DFT results

Calculations on HfCo2 in Fd-3m (on the lattice of TiCo2) with GGA-PBE yield a magnetic moment per atom of 0.0 μB per atom.
Calculations on calcite-type VBO3 in R-3c, rhombohedral (biaxial ε∥ = -2.4%, (0001) plane) with GGA-PBE yield a magnetic moment per atom of 0.4 μB per atom. In the lab, unstrained VBO3 (R-3c) shows a saturation moment per atom of 0.362 μB (single crystal, static magnetisation).
Calculations on Heusler MnRu2Si in Fm-3m, cubic with LAK (remark: not the ground state) yield a magnetic moment per atom of 0.8 μB per atom.
With LDA (VWN), we obtain for VMnNiSi in F-43m, cubic (at 16 GPa) a magnetic moment per atom of 0.0 μB per atom.
Calculations on BaSrCrO3 in Imm2, orthorhombic (at 3 GPa) with GGA-PBE yield a magnetic moment per atom of 0.5 μB per atom.
With r²SCAN, we obtain for MoCoSi in F-43m, cubic a magnetic moment per atom of 0.3 μB per atom.
Calculations on RuCo5 in P-3m1, trigonal with GGA-PBE yield a magnetic moment per atom of 1.3 μB per atom.
Calculations on YFe9Sn4 in I4/mcm, tetragonal with GGA-PBE yield a magnetic moment per atom of 1.4 μB per atom.